DFT results

Within PBE, orthorhombic ordered LiGa0.5In0.5O2 (C222_1) is found to have a V/N of 12.7 Å^3/atom.
Within MACE-MPA-0 (machine-learned potential), orthorhombic Ti5NiBSi2 (Amm2) is found to have a V/N of 13.8 Å^3/atom.
cubic ordered Sn0.25Si0.75C (P-43m) was studied in LAK, where its V/N equals 11.8 Å^3/atom.
FeCoPt2 (P4mm) was studied in PET-OMat-S (machine-learned potential), where its V/N equals 13.6 Å^3/atom.
Measurements on ZrGeO4 (I41/a) find a volume of 10.41 Å³/atom (diffraction). Within PBEsol, scheelite zirconium germanate is found to have a V/N of 10.4 Å^3/atom.
triclinic ordered CaHf0.75Zr0.25Te3 (P-1) was studied in PET-MAD-S 1.6 (machine-learned potential), where its V/N equals 31.1 Å^3/atom.
In the lab, AgGaS2 (I-42d) shows a volume of 21.30 Å³/atom (diffraction). chalcopyrite AgGaS2 (I-42d) was studied in PBEsol+D3, where its V/N equals 20.6 Å^3/atom.
GeSi3 (R-3) was studied in PBE, where its V/N equals 19.3 Å^3/atom.
Within PBEsol, trigonal ordered Mg0.25Hg0.5Zn0.25S (P3m1) is found to have a V/N of 23.1 Å^3/atom.
GeTiO4 (Pmmm) was studied in AM05, where its V/N equals 10.1 Å^3/atom.
When Ge (Fd-3m) is measured, the volume is 22.63 Å³/atom (diffraction). diamond-cubic germanium was studied in PBEsol, where its V/N equals 23.0 Å^3/atom.
Within PBE, orthorhombic MgAl (Pmma) is found to have a V/N of 19.3 Å^3/atom.